DFT results

With GGA-PBE, we obtain for CaCu2O3 in Pmmn, #59 an E_f of -1.36 eV per atom.
Calculations on TiMoN in I41md with GGA-PBEsol yield an E_f of -0.98 eV per atom.
With r²SCAN, we obtain for AsNi2P in P-6m2, #187 (remark: doubtful: it includes the strain energy of another functional's geometry) an E_f of -0.34 eV per atom.
With PET-OMat-S (machine-learned potential), we obtain for C6Ti5V in C2/m, #12 an E_f of -0.81 eV per atom.
Calculations on Co2Si2TiV in P21/m, #11 with GGA-PBE (remark: doubtful: it includes the strain energy of another functional's geometry) yield an E_f of -0.63 eV per atom.
With GGA-PBE, we obtain for Br5Ca2ClCs2 in I4/mmm, #139 an E_f of -2.11 eV per atom.
With GGA-PBE, we obtain for B2 MgLi in Pm-3m (remark: doubtful: it includes the strain energy of another functional's geometry) an E_f of -0.07 eV per atom.
Calculations on C4GeSi3Sn2 in P1, #1 with PET-OMat-S+D3(BJ) (machine-learned potential) yield an E_f of 0.30 eV per atom.
Calculations on HfZrSe2Te2 in P3m1 with r2SCAN+D3(BJ) yield an E_f of -1.29 eV per atom.
With MACE-MPA-0 (machine-learned potential), we obtain for yttrium monoaluminate (YAlO3) in R-3, #148 an E_f of -3.32 eV per atom. Measurements on YAlO3 (perovskite, Pnma) find a formation enthalpy of -1813.4 kJ/mol, or -3.7589 eV/atom (298 K).
With LDA, we obtain for a free-standing 2D crystal of GST-124 (GeSb2Te4) in R3m, #160 (1 layer) an E_f of -0.05 eV per atom.
With MACE-MPA-0 (machine-learned potential), we obtain for CGeSn2 in R3m, #160 an E_f of 0.58 eV per atom.
Calculations on a free-standing 2D crystal of AsPSi2 with GGA-PBE yield an E_f of -0.12 eV per atom.
With LAK, we obtain for SnGe2O6 in C2/c (remark: doubtful: it includes the strain energy of another functional's geometry) an E_f of -1.84 eV per atom.
Calculations on CuPt-ordered AlInP2 with GGA-PBEsol (remark: doubtful: it includes the strain energy of another functional's geometry) yield an E_f of -0.36 eV per atom.
With GGA-PBE, we obtain for CoGeNiSi in Pmn21, #31 an E_f of -0.37 eV per atom.
With GGA-PBE, we obtain for IrRu in P4/mmm, #123 (remark: doubtful: it includes the strain energy of another functional's geometry) an E_f of -0.02 eV per atom.
Calculations on Al2CO in P-6m2 with GGA-PBE yield an E_f of -1.22 eV per atom.
Calculations on potassium aluminium tetrafluoride (KAlF4) in P4/mbm, #127 with LDA (remark: doubtful: it includes the strain energy of another functional's geometry) yield an E_f of -3.65 eV per atom.
Calculations on Zn6GaAl3O12 in Cm with GGA-PBE yield an E_f of -1.92 eV per atom.
With MACE-MPA-0 (machine-learned potential), we obtain for HfSi4Ti in F222, #22 an E_f of -0.49 eV per atom.
Calculations on NNbTa in Cm, #8 with PET-OMAD-S (machine-learned potential) yield an E_f of -1.08 eV per atom.
Calculations on orthorhombic copper diselenide with PBE+D3(BJ) (remark: doubtful: it includes the strain energy of another functional's geometry) yield an E_f of -0.08 eV per atom. In experiments on it, the formation enthalpy is -39.31 kJ/mol, or -0.1358 eV/atom (powder, 298.15 K, EMF).
Calculations on Pd3Sb4 in C2/m with GGA-PBEsol yield an E_f of -0.37 eV per atom.
With GGA-PBE, we obtain for Pd2Pt4Ge3 in Amm2 an E_f of -0.44 eV per atom.
With LDA, we obtain for GeIn2O7Si in Cm, #8 (remark: doubtful: it includes the strain energy of another functional's geometry) an E_f of -2.22 eV per atom.
With vdW-DF-cx, we obtain for CdI2-type hafnium(IV) sulfide (remark: doubtful: it includes the strain energy of another functional's geometry) an E_f of -1.83 eV per atom.
With LAK, we obtain for a free-standing 2D crystal of Mo4S5SeTe2 (remark: doubtful: it includes the strain energy of another functional's geometry) an E_f of -0.70 eV per atom.
Calculations on Mn2PtNi9 in Cmmm with SCAN (remark: doubtful: it includes the strain energy of another functional's geometry) yield an E_f of -0.17 eV per atom.
Calculations on Al7Au4Ga in P-43m, #215 with GGA-PBE yield an E_f of -0.41 eV per atom.
Calculations on Ba2LaNbO6 in C2/m, #12 with GGA-PBEsol yield an E_f of -3.11 eV per atom.
Calculations on CoPtGeSi in P21 with LDA (remark: doubtful: it includes the strain energy of another functional's geometry) yield an E_f of -0.34 eV per atom.